Calculations on potassium phosphide (K<sub>3</sub>P) (P6<sub>3</sub>/mmc) (biaxial ε<sub>∥</sub> = +1.2%, (0001) plane) with PET-OMat-S (machine-learned potential) yield a V/N of 37.0 Å3/atom. Calculations on cesium lead bromide (CsPbBr<sub>3</sub>) (Cmcm) (biaxial ε<sub>∥</sub> = +1.2%, (010) plane) with PBEsol yield a V/N of 37.3 Å3/atom. Measurements on unstrained CsPbBr3 (Pnma) find a volume of 39.83 Å³/atom (diffraction). With r2SCAN+D3(BJ), we obtain for In<sub>2</sub>Sb<sub>2</sub>TeS<sub>3</sub>Se<sub>2</sub> (Pm) a V/N of 28.3 Å3/atom. Calculations on Ti<sub>2</sub>CO (R3m) with MACE-MPA-0 (machine-learned potential) yield a V/N of 10.3 Å3/atom.